BaSm₂O₄ (Pnma, orthorhombic) by r2SCAN+rVV10 (remark: 4f moments left out) → magnetic moment 0.00 μB per atom
Ca₈HfTi₇O₂₄(211) (I4/m, tetragonal) by r²SCAN → specific surface energy 1.22 J/m2
orthorhombic GdMn₂O₅ by r2SCAN+U → incompressibility 173 GPa
ZrTaN₃ (Pnma, orthorhombic) by r²SCAN → ρ_calc 9.72 g cm⁻³, E_coh per atom 7.07 eV atom⁻¹
InTaS2 (P-6m2) by r²SCAN → magnetic moment 0.00 μB per atom
bixbyite In2O3 (Ia-3), gap: HSE06, wavelength: 589, thickness: 500 by r2SCAN with independent particles and HSE06's gap, at long wavelengths → long-wavelength refractive index (IPA) 1.99, long-wavelength birefringence in the independent-particle approximation 0.000 [experimental value: refractive index 2.093 (at 589.3 nm, minimum-deviation prism)]
CaCe₂P₃(101̄2) (P3̄m1, trigonal) by r²SCAN → molecular NH₃ adsorption energy (DFT, r2SCAN) -0.84 eV
Ba₂Y₂O₅ (C2/m, monoclinic), Sn at the Y position by r2SCAN, against HSE06's band edges → donor ionization energy ΔE_D from the conduction band edge 1.11 eV, acceptor level above the VBM 3.24 eV, energy separation between the deepest defect level and the nearest band edge 1.11 eV